* TiNb<sub>3</sub>C<sub>2</sub>N<sub>2</sub> (#139): PET-OMat-S (machine-learned potential) volume 11 Å³ per atom
* MnSn<sub>2</sub>O<sub>2</sub>Cl<sub>2</sub> (#12): r²SCAN+rVV10 (remark: not the ground state) lattice constant a 12.05 Å, lattice constant b 3.579 Å, lattice constant c 7.889 Å, density 4.698 g/cm³, mean distance to the nearest neighbour 2.250 Å, β of the conventional cell 124.8 °
* RhNiCuGa, thin film exposing the (110) face, about 8 Å thick, with Ag for the outermost Cu: HSE06 computed band gap 0.0 eV
* ordered Sb<sub>2</sub>S<sub>0.5</sub>Te<sub>2.5</sub>, 2D sheet: HSE06 computed widest gap near the Fermi level 1.088 eV, computed gap between filled and empty levels 1.088 eV
* Mg<sub>2</sub>CdZn<sub>4</sub>O<sub>7</sub> (#160), neutral Zn vacancy (site 3 of 4), 42-atom cell, from the pure elements: r2SCAN defect formation energy 6.0 eV
* Hf2ZrPd9 (P4/mmm), neutral Pd vacancy (site 4 of 4), 24-atom cell: r²SCAN+SOC (remark: doubtful: the average over energy may be far from the value at the Fermi level itself, and can even change the other way) density of states within about 0.4 eV of the Fermi level 0.414 states/eV per atom
* VGeO<sub>4</sub> (#82), neutral O vacancy, 30-atom cell: HSE06 (remark: doubtful) computed widest gap near the Fermi level 1.250 eV
* GaAlS2Se (Cm), (010) surface, 5.6 Å film: WC (remark: doubtful: the cells may differ in a second way, such as a distortion that only some of them made, so their differences needn't come from the stated change) ionization potential 6.1 eV
* PdSn, thin film exposing the (110) face, about 10 Å thick, with Si for the outermost Sn: r2SCAN density of states within about 0.2 eV of the Fermi level 0.337 states/eV per atom
* L12 Ni<sub>3</sub>Ge, Zn at the Ge position, 1 in 8: LDA (remark: doubtful: it includes the strain energy of another functional's geometry) substitution energy 0.6 eV
* ruthenium(IV) oxide (#12): PBEsol volume 11 Å³ per atom [experiment: RuO2 (P42/mnm): volume = 10.45 Å³/atom (diffraction)]
* (110)-oriented BeSiSb<sub>2</sub> surface (#122), 8.2 Å film: r2SCAN electron affinity 4.7 eV